At the GGA-PBEsol level, trigonal Co₂CdGe₂ in No. 164 shows a cell volume per atom of 14.7 A^3/atom.

At the LDA level, cubic TiPtSi in No. 216 (at a pressure of 2 GPa) shows a cell volume per atom of 16.1 A^3/atom.

At the GGA-PBEsol level, monoclinic SrAg₂SiSTe₃ in No. 8 shows a cell volume per atom of 28.4 A^3/atom.

At the GGA-PBEsol level, trigonal BaLaZn₂Sb₂ in No. 164 shows a cell volume per atom of 27.3 A^3/atom.

As measured, AlN (P63mc) has a volume of 10.43 Å³/atom (diffraction). At the LDA level, 3C-AlN shows a cell volume per atom of 10.3 A^3/atom.

At the HSE06+D3(BJ) level, trigonal ZrTi₂Se₆ in No. 164 ([11̄00] axis strained uniaxially by -2.4%) shows a cell volume per atom of 21.1 A^3/atom.

At the r2SCAN+rVV10 level, tetragonal Au₂Ni₄In₂BC in No. 139 shows a cell volume per atom of 13.2 A^3/atom.

At the BEEF-vdW level, tetragonal K₂TeBr₄ in No. 139 shows a cell volume per atom of 39.0 A^3/atom.

At the r²SCAN level, NaTlCu2Te2 in P-3m1 shows a cell volume per atom of 25.9 A^3/atom.

According to Stillinger-Weber (force field), orthorhombic Zn₂CdHgS₃Se in No. 38 ((100) biaxial strain, ε = +0.75%) has a cell volume per atom of 23.3 A^3/atom.

According to MACE-MPA-0 (machine-learned potential), tetragonal Ag₂AuIn in No. 123 has a cell volume per atom of 19.0 A^3/atom.

At the GGA-PBEsol level, rhombohedral V₂IrC in No. 160 shows a cell volume per atom of 11.2 A^3/atom.

According to HSE, tetragonal Fr₂KAsH₂F₄ in No. 139 has a cell volume per atom of 20.6 A^3/atom.

At the GGA-PBEsol level, trigonal BaIrRhO₆ in No. 149 ([0001] axis strained uniaxially by -1%) shows a cell volume per atom of 14.5 A^3/atom.

At the optB88-vdW level, monoclinic MgCu₂SiS₂Se₂ in No. 5 shows a cell volume per atom of 21.2 A^3/atom.

According to HSE, monoclinic Cd₃In₃P₃Se₂S in No. 8 (at a pressure of 1.5 GPa) has a cell volume per atom of 26.0 A^3/atom.

According to r2SCAN+D4, trigonal Cd₃ZnS₃Te in No. 156 ((0001) biaxial strain, ε = +3%) has a cell volume per atom of 26.7 A^3/atom.

According to HSE, tetragonal PdIn₂ in No. 140 has a cell volume per atom of 20.6 A^3/atom.

According to HSE, monoclinic In₂GaAlP₃Sb in No. 8 ((001) biaxial strain, ε = +2%) has a cell volume per atom of 25.5 A^3/atom.

At the PET-OMat-S (machine-learned potential) level, trigonal InAl₃P₃As in No. 156 shows a cell volume per atom of 22.8 A^3/atom.

According to MACE-MPA-0 (machine-learned potential), LiAl3 in Cmmm has a cell volume per atom of 16.4 A^3/atom.

According to r2SCAN+SOC, cubic Ca₄Au₄BiSb₃ in No. 215 has a cell volume per atom of 26.1 A^3/atom.

At the PET-OMat-S+D3(BJ) (machine-learned potential) level, monoclinic K₂ThCu₂S₄ in No. 12 (at a pressure of 6 GPa) shows a cell volume per atom of 20.0 A^3/atom.

According to AM05, rhombohedral BaCaPCl in No. 160 has a cell volume per atom of 29.6 A^3/atom.